Calculated properties

When TaSi₂CGe₂ in Imm2, no. 44 is calculated with PET-MAD-S 1.6 (machine-learned potential), the shear modulus (Hill average) is 40.57 GPa, the Young's modulus (Hill average) is 108.3 GPa, the Poisson's ratio (Hill average) is 0.335, the longitudinal speed of sound in a polycrystal is 5.155 km/s, the transverse speed of sound in a polycrystal is 2.566 km/s and the elastic Debye temperature is 328.9 K. We ran EV93 on In3TaS4 in I-43m and found that its theoretical band gap is 2.33 eV. When BaV2PdO8 in P-3 is calculated with DFT (PBEsol) (remark: without LO-TO splitting), the top optical phonon is 930 cm⁻¹. When MgAg₂Al₂ in C2/m, no. 12 ((001) biaxial strain, ε = +1.2%) is calculated with HSE06 hybrid DFT, the volume is 17.9 Å³ per atom. When Cd₄Zn₃S₅Te₂ in R3m, no. 160 ((0001) biaxial strain, ε∥ = +1%, ε⊥ = 0) is calculated with DFT (PBEsol), the lowest optical phonon at the zone centre (negative if imaginary) is 18.38 cm⁻¹. We ran r2SCAN meta-GGA on Co₄Ni in Immm, no. 71 ((100) biaxial strain, ε = +2.4%) and found that its lowest optical phonon at the zone centre (negative if imaginary) is 109.0 cm⁻¹. When LaRhAs in I4₁md, no. 109 ((001) biaxial strain, ε = -1.5%) is calculated with HSE06 hybrid DFT, the density of states within about 0.2 eV of the Fermi level is 0.376 states/eV per atom, the energy relative to the unstrained cell is 3.522 meV/atom and the mean in-plane stress, positive in tension is -1.737 GPa. We ran r2SCAN meta-GGA on Al₅P₂AsN₂ in I4̄m2, no. 119 and found that its energy of formation is -0.82 eV per atom. When LaFBr₂ in P6₃/mmc, no. 194 is calculated with BEEF-vdW, the lowest optical phonon at the zone centre (negative if imaginary) is 15.23 cm⁻¹. We ran vdW-DF-cx on CuHgGaTe₃ in Cm, no. 8 and found that its volume is 30.3 Å³ per atom. When Al₄PAs₃ in P4̄m2, no. 115 is calculated with PET-MAD-S 1.6+D3(BJ) (machine-learned potential), the elastic constant C44 is 55.19 GPa, the Poisson's ratio (Hill average) is 0.258, the Vickers hardness (empirical estimate) is 6.319 GPa, the longitudinal speed of sound in a polycrystal is 6.113 km/s, the transverse speed of sound in a polycrystal is 3.491 km/s and the elastic Debye temperature is 412.3 K. We ran r2SCAN meta-GGA on Ni₂Ag₃ in R3̄m, no. 166 and found that its volume is 14.7 Å³ per atom. When CsRbH4N2 in Pm (+3% biaxial strain in the (001) plane, other dimensions held) is calculated with HSE06 hybrid DFT, the theoretical smallest direct gap is 3.205 eV. We ran DFT (PBEsol) on L12 Pt₃Cd ((001) biaxial strain, ε∥ = +1.6%, ε⊥ = 0) (remark: without LO-TO splitting) and found that its top optical phonon is 180 cm⁻¹. When TaP in I4₁md, no. 109 is calculated with HISS (remark: without LO-TO splitting), the top optical phonon is 427 cm⁻¹. In the lab, TaP (I41md) shows a highest zone-centre phonon of 411 cm⁻¹ (single crystal, Raman at room temperature). When Sn₄PbSeTe₄ in Cm, no. 8 is calculated with r2SCAN meta-GGA, the density is 6.513 g/cm³, the mean distance to the nearest neighbour is 2.993 Å, the lattice constant a is 15.20 Å, the lattice constant b is 4.473 Å, the lattice constant c is 10.94 Å and the β of the conventional cell is 119.4 °. When GdPt₅Al₂ in I4/mmm, no. 139 is calculated with DFT (PBEsol), the energy of formation is -1.05 eV per atom. We ran SevenNet-0 (machine-learned potential) on In₄BSb₅ in R3m, no. 160 and found that its lowest optical phonon at the zone centre (negative if imaginary) is 20.86 cm⁻¹. When Ti₄CuAlN₂ in P6̄m2, no. 187 is calculated with DFT (PBEsol), the resistivity at 300 K is 49.8 μΩ cm. When CuAu-I GaAlAs₂ is calculated with r2SCAN meta-GGA, the lowest optical phonon at the zone centre (negative if imaginary) is 89.61 cm⁻¹, the mean lattice thermal conductivity at 300 K is 44.22 W/(m K), the lattice thermal conductivity across the c axis at 300 K is 45.94 W/(m K) and the mean lattice thermal conductivity at 300 K with a single isotope of each element is 45.08 W/(m K). In experiments on Al0.5Ga0.5As (alloy, F-43m), the thermal conductivity is 11 W/(m K) (alloy). We ran PET-OMat-S+D3(BJ) (machine-learned potential) on Hg₇S₂Se₂Te₃ in R3m, no. 160 and found that its shear modulus (Hill average) is 12.52 GPa, its Young's modulus (Hill average) is 34.31 GPa, its elastic constant C11 is 64.83 GPa, its elastic constant C12 is 33.32 GPa, its elastic constant C13 is 32.17 GPa and its elastic constant C33 is 72.66 GPa. We ran AM05 on B3 BeS and found that its mean electronic relative permittivity is 5.348, its long-wavelength refractive index (mean over directions) is 2.313 and its birefringence (extraordinary less ordinary index) is 0.000. We ran DFT (PBEsol) on alpha-OsP₄ and found that its volume is 15.3 Å³ per atom. When Mg₃Sn₃Zn₂O₈ in P4mm, no. 99 is calculated with r2SCAN meta-GGA, the theoretical band gap is 0.93 eV. When B₂Al₄N₅P in P3m1, no. 156 is calculated with DFT (PBEsol), the density of states within about 0.4 eV of the Fermi level is 0.074 states/eV per atom. We ran SevenNet-0 (machine-learned potential) on CsLuS₂O₈ in P3̄m1, no. 164 and found that its lowest optical phonon at the zone centre (negative if imaginary) is -36.67 cm⁻¹. We ran DFT (PBEsol) on NaCdAsO4 in I-4 and found that its volume is 16.5 Å³ per atom. Measurements on NaCdAsO4 (Pnma) find a volume of 13.66 Å³/atom (293 K, diffraction). We ran PET-OMat-S (machine-learned potential) on Pb₅SSe₃Te in R3m, no. 160 and found that its volume is 30.4 Å³ per atom. When MgNiO₂ in I4₁/amd, no. 141 ((001) biaxial strain, ε∥ = +2%, ε⊥ = 0) is calculated with r2SCAN meta-GGA (remark: not the ground state), the theoretical band gap is 1.33 eV. We ran r²SCAN+rVV10 on Tl₂PbCl₆ in P3̄m1, no. 164 (remark: doubtful: it relaxed to a cell whose proportions differ from the given one's by over 8%) and found that its energy of formation is -1.08 eV per atom. We ran HSE06 hybrid DFT on rock-salt PbSe (uniaxial [111] strain of -1.2%) and found that its theoretical band gap is 0.66 eV. In experiments on unstrained PbSe (halite, Fm-3m), the band gap is 0.27 eV. When HfSnSe₄ in C2/m, no. 12 is calculated with SevenNet-l3i5 (machine-learned potential) (remark: doubtful: it includes the strain energy of another functional's geometry), the energy of formation is -0.83 eV per atom.